First-principles data

Crystal; Space group; System; Method; Remark; Result; experiment
MoSSe; P-6m2, hexagonal; vanadium dopant on a Mo site (next to 6 S), 1 in every 8 substituted; PBE+D3(BJ); -; "calculated max. energy gap near E_F 0.557 eV; calculated HOMO-LUMO energy gap ΔE_HL 0.000 eV"; MoSSe (P3m1): band gap 1.96 eV (film, 1 layer, 13 K, scanning tunnelling spectroscopy)
CGa2S; R3m, rhombohedral; neutral S_C center, 28-atom supercell, referenced to the pure elements; LDA; doubtful: it includes the strain energy of another functional's geometry; defect formation enthalpy ΔH_f -1.37 eV; -
thallium pyrovanadate (Tl4V2O7); P-3m1, trigonal; (10-10) surface, film 15.8 angstroms in thickness; SevenNet-0 (machine-learned potential); -; surface energy σ 0.17 J m⁻²; -
Al2Ga3InN6; P31m, trigonal; -; SevenNet-l3i5 (machine-learned potential); -; atomic volume 11.9 Å³ per atom; -
Ti8Mn4Be3Os; Pm-3m; neutral Be-on-Mn antisite (site 1 of 2), 32-atom cell; PBE; -; "average displacement of first-nearest-neighbor atoms away from the defect site 0.008 angstrom; maximum host-atom displacement Δr_max 0.043 angstrom"; -
molybdenum diselenide (MoSe2); P2_1/m, monoclinic; two-dimensional structure, layer count 1; r2SCAN+rVV10; -; calculated band gap 0.00 eV; MoSe2 (single-layer, P63/mmc): optical gap 1.54 eV (monolayer, film, 300 K, photoluminescence)
ordered Ga0.6Al0.4As; Cm, monoclinic; Cd_Ga center (site 1 of 3), 1 in every 9 substituted; r2SCAN; -; "unit-cell parameter a 6.982 angstrom; b lattice parameter 4.033 angstrom; lattice parameter c 16.59 angstrom; average distance from the impurity site to the 4 nearest atoms 2.595 angstrom; atomic volume change ΔΩ/Ω_0 1.299 %"; -
BiGe2SbTe5; R3m, rhombohedral; As_Te center (site 5 of 5), 20% As doping; r2SCAN+rVV10; -; "unit-cell parameter a 4.133 angstrom; lattice parameter c 53.70 angstrom; average distance from the impurity site to the 3 nearest atoms 2.592 angstrom; atomic volume change ΔΩ/Ω_0 -5.446 %"; -
2H-WTe2; P63/mmc; sheet, 1 layer; HSE06@PBE; -; electron affinity (EA) 3.14 eV; -
MgCd4Te5; I-4m2; -; MACE-MPA-0 (machine-learned potential); -; bulk modulus B_0 33 GPa; -
ordered Sn0.25Ge0.75O2; P2, monoclinic; -; PBEsol; -; ε(0) 14.7; -
Al4Ni3; C2/m, monoclinic; -; PBE; -; density of states within about 0.2 eV of the Fermi energy 0.496 states/eV per atom; -